First-principles data

Formula; Symmetry; System; Theory; Result; expt.
RuTeSe; P213; -; r2SCAN+rVV10; "density 8.61 g/cm³; energy above competing phases 12 meV/atom; cohesive energy 4.44 eV/atom"; -
fluorite-type CuAl2; Fm-3m; (210) surface; r2SCAN; surface energy 1.58 J/m2; -
ZnIn2Se3; R3m; -; HSE06; computed band gap 1.21 eV; -
Hf3CoRh2Bi3 (0 0 1); Pnma; -; r2SCAN; work function 3.81 eV; -
orthorhombic MgSiN2; -; -; r2SCANh; computed band gap 5.56 eV; band gap 5.6 eV (X-ray emission and absorption)
FeTe; I-4m2; -; r2SCAN; volume 28.1 Å³/atom; FeTe (P63/mmc): volume 17.67 Å³/atom (diffraction)
RhPtAl2 (3 3 1); Fm-3m; -; PBEsol; work function 4.77 eV; -
AgBe2AlO4; R-3m; -; r2SCAN; computed band gap 2.47 eV; -